As measured, RuSe2 (Pa-3) has a volume of 17.42 Å³/atom (diffraction). We ran AM05 on RuSe2 in Pa-3 and found that its mean atomic volume is 17 Å3/atom.
We ran rVV10 on cubic Rh2Gd in Fd-3m and found that its spin magnetic moment of Gd is 6.99 Bohr magnetons.